Benchmark for SrZnOS (P63mc)

Lattice constant a. Calculations give 3.914 Å with DFT (r2SCAN). Measurements give 3.904 Å (X-ray diffraction) and 3.911 Å (powder diffraction refinement).

Lattice constant c. Calculations give 11.61 Å with DFT (r2SCAN). Experiment gives 11.614 Å (powder diffraction refinement) and 11.619 Å (X-ray diffraction).